We ran PET-MAD-S 1.6 (machine-learned potential) on In$_{2}$TeS (Fmmm, #69) (remark: without LO-TO splitting) and found that its highest phonon wavenumber at q = 0 (without LO–TO splitting) is 309 cm-1.
We ran rVV10 on Sc2Ge2S5 (P-3m1) and found that its direction-averaged hole mass m$_{h}$ (harmonic mean) is 0.593 m₀, its Voigt–Reuss–Hill shear modulus is 24.13 GPa, its isotropic Young's modulus in the Voigt–Reuss–Hill (VRH) scheme is 61.69 GPa, its C11 is 110.1 GPa and its C12 is 32.57 GPa.
We ran rev-vdW-DF2 on W$_{2}$Mo$_{2}$Se$_{5}$Te$_{3}$ (P3m1, #156) (-3% uniaxial deformation along [11-20], cell otherwise fixed) and found that its mean NN distance is 2.580 angstrom, its shortest center-to-vertex distance in the Te coordination polyhedron is 2.704 angstrom and its maximum first-shell Te–neighbour separation r$_{max}$ is 2.725 angstrom.
When LaMnAu$_{2}$ (P4/mmm, #123) (-1% equibiaxial strain in (001)) is calculated with revPBE, the N(E) within ~0.2 eV of E$_{F}$ is 0.626 states/eV per atom, the average Fermi velocity is 4.598 10⁵ m/s, the spin polarization near the Fermi level is -15.59 % and the largest local spin magnetic moment μ$_{spin}$ is 3.915 μB.
When SnCO$_{4}$ (P321, #150) is calculated with DFT (r2SCAN), the ρ is 3.710 g cm⁻³, the mean NN distance is 1.611 angstrom, the a-axis length is 4.648 angstrom, the lattice constant c is 9.314 angstrom and the mean C-site bond distance (CN = 4) is 1.448 angstrom.
We ran DFT (PBEsol) on La$_{2}$PdCuSb$_{4}$ (P-4m2, #115) (shear strain of +3% between the [110] and [001] directions) and found that its theoretical energy gap is 0.00 eV.
When AlBAs$_{2}$ (R3m, #160) (ε_[0001] = +3%, uniaxial) is calculated with DFT (r2SCAN), the softest optical mode frequency at q = 0 (negative if unstable) is 99.41 cm-1.
When YPt (Pnma, #62) (fixed YNi cell) is calculated with DFT (PBEsol), the N(E) within ~0.2 eV of E$_{F}$ is 0.563 states/eV per atom.
We ran DFT (PBE) on MoFePtNi (P4mm, #99) and found that its a-axis length is 2.686 angstrom, its lattice constant c is 7.519 angstrom, its ρ is 12.42 g cm⁻³ and its mean NN distance is 2.604 angstrom.
We ran DFT (PBE) on SnBiSbS$_{4}$ (I-4m2, #119) (at 2 gigapascals) and found that its (V − V$_{0}$)/V$_{0}$ is -3.554 %.
We ran DFT (PBE) on a sheet of MoTe2 and found that its ionization potential (IP) is 4.89 eV.
When a 2D sheet of SnS$_{2}$ (in-plane ε$_{xx}$ = ε$_{yy}$ = +1.5%) is calculated with PET-OMat-S (machine-learned potential) (remark: without LO-TO splitting), the highest phonon wavenumber at q = 0 (without LO–TO splitting) is 336 cm-1.
We ran SevenNet-l3i5 (machine-learned potential) on Ge7Sn (P3m1) (+1.5% biaxial strain in the (0001) plane) and found that its softest optical mode frequency at q = 0 (negative if unstable) is 40.07 cm-1.
We ran DFT (r2SCAN) on B$_{4}$N$_{3}$P (Pmm2, #25) (remark: doubtful) and found that its direction-averaged hole mass m$_{h}$ (harmonic mean) is 0.421 m₀.
When FeMnCdPb (P4mm, #99) (at 3 gigapascals) is calculated with DFT (PBEsol), the a-axis length is 3.363 angstrom, the lattice constant c is 5.945 angstrom, the ρ is 10.63 g cm⁻³, the mean NN distance is 2.781 angstrom, the shortest center-to-vertex distance in the Pb coordination polyhedron is 2.799 angstrom and the maximum first-shell Pb–neighbour separation r$_{max}$ is 3.363 angstrom.
When CdS (P6$_{3}$mc, #186) is calculated with PET-OMat-S (machine-learned potential), the C44 is 15.76 GPa, the ν$_{VRH}$ is 0.349, the longitudinal wave speed c$_{L}$ in a polycrystal is 4.111 km/s, the polycrystalline transverse sound velocity is 1.982 km/s and the Debye temperature (elastic) is 223.4 K. In the lab, CdS (hexagonal, P63mc) shows a Poisson's ratio of 0.38 (polycrystal, 293 K). In the lab, CdS (hexagonal, point group 6mm, P63mc) shows a longitudinal speed of sound of 4500 m/s (single crystal, extensional mode) and a transverse speed of sound of 1800 m/s (single crystal, shear mode). In the lab, CdS (wurtzite, P63mc) shows a Debye temperature of 215 K (calorimetric, low-temperature limit).
When Mg$_{2}$Zn$_{3}$O$_{5}$ (Cm, #8) (+2.4% equibiaxial strain in (001)) is calculated with MACE-MPA-0 (machine-learned potential), the volume per atom is 12.5 Å^3/atom.
We ran DFT (PBE) on Fe$_{7}$Ga$_{5}$BSi$_{2}$ (Pmma, #51) and found that its a-axis length is 11.09 angstrom, its lattice constant b is 2.752 angstrom and its lattice constant c is 11.46 angstrom.
When Sc$_{2}$InGaO$_{6}$ (R3, #146) is calculated with DFT (PBE), the bulk modulus K is 169 GPa.
We ran DFT (PBE) on WMoS$_{4}$ (P-6m2, #187) (+2% uniaxial deformation along [1-100], cell otherwise fixed) and found that its theoretical lowest direct band-gap energy E$_{dir}$ is 1.435 eV. When unstrained Mo0.5W0.5S2 (alloy, 2H, P63/mmc) is measured, the smallest direct gap is 1.94 eV (80 K, reflectance spectroscopy).
When SrAl2SnO6 (P4/mmm) is calculated with DFT (PBEsol) (remark: doubtful), the N(E) within ~0.2 eV of E$_{F}$ is 0.200 states/eV per atom.
When Mg$_{2}$CdZn$_{3}$O$_{6}$ (Cm, #8) (ε_[001] = -0.75%, uniaxial) is calculated with vdW-DF-cx, the m$_{e}$* is 0.20 m₀.
We ran PET-MAD-S 1.6 (machine-learned potential) on baddeleyite-type TiO$_{2}$ (P2$_{1}$/c, #14) and found that its volume per atom is 9.8 Å^3/atom. Experiment gives it a volume of 8.68 Å³/atom (diffraction).
When ScInN$_{2}$ (R-3m, #166) (+2% equibiaxial strain in (11-20)) is calculated with DFT (PBEsol), the E(ε) − E(0) is 11.78 meV atom⁻¹ and the avg. in-plane stress (+ = tension) is 7.750 GPa.
When CoAg (P-6m2, #187) is calculated with DFT (PBE), the N(E) within ~0.2 eV of E$_{F}$ is 1.044 states/eV per atom, the average Fermi velocity is 3.259 10⁵ m/s, the spin polarization near the Fermi level is -71.05 % and the largest local spin magnetic moment μ$_{spin}$ is 1.827 μB.
When Pb$_{2}$SeTe (P3m1, #156) is calculated with DFT-LDA, the volume per atom is 37.0 Å^3/atom.
We ran DFT (r2SCAN) on Zn$_{2}$CrMn$_{2}$O$_{8}$ (Pmn2$_{1}$, #31) and found that its largest local spin magnetic moment μ$_{spin}$ is 2.930 μB.
When Hf$_{3}$GeO$_{8}$ (Cmmm, #65) (at 12 gigapascals) is calculated with DFT (r2SCAN), the a-axis length is 6.946 angstrom, the lattice constant b is 9.820 angstrom, the lattice constant c is 3.463 angstrom, the ρ is 10.35 g cm⁻³, the mean NN distance is 2.088 angstrom and the shortest center-to-vertex distance in the O coordination polyhedron is 2.058 angstrom.
When KMo$_{2}$AgC$_{2}$ (P-6m2, #187) (ε_[0001] = -0.75%, uniaxial) is calculated with RPBE, the N(E) within ~0.2 eV of E$_{F}$ is 0.643 states/eV per atom, the E(ε) − E(0) is 0.412 meV atom⁻¹ and the tension-positive uniaxial stress is -1.162 GPa.
We ran hybrid DFT (HSE06) on 1T-CrTe$_{2}$ and found that its theoretical energy gap is 0.00 eV.
We ran DFT-LDA on CrMn$_{2}$GaN (P4/mmm, #123) (-3% biaxial strain in (001), no Poisson relaxation) and found that its magnetic moment per atom is 0.32 μB per atom.
When a 2D sheet of As is calculated with DFT (r2SCAN), the ionization potential (IP) is 4.97 eV.